C6H8Na2O11S2 (P-1): theory against experiment

### Volume
| source | value | notes |
|---|---|---|
| expt. | 10.00 Å³/atom | 100 K, diffraction |
| r2SCAN+rVV10 | 9.63 Å³/atom | calculated |